Calculated properties

Crystal & Space group & Functional & Volume [Å³ per atom] & experiment \\
\hline
monoclinic Cd$_3$ZnP$_8$ & P2$_1$ & r2SCAN & 22 & - \\
tetragonal CeAl$_4$ & I4/mmm & PBEsol & 20 & - \\
monoclinic vanadium(IV) oxide (VO$_2$) & C2/m & r²SCAN+U & 12 & VO2 (P21/c): volume 9.79 Å³/atom (diffraction) \\
Ti2ON2 & P1 & r2SCAN & 10 & - \\
monoclinic Ca$_7$PtGa$_{16}$Se$_{16}$S$_{16}$ & P2 & r²SCANh & 24 & - \\
Ni16GaSi31 & I-43m & r2SCAN & 13 & - \\
tetragonal Ca$_2$SnTe$_3$ & I4/mmm & r2SCAN & 33 & - \\
Ba2Pd & P-3m1 & r2SCAN & 47 & - \\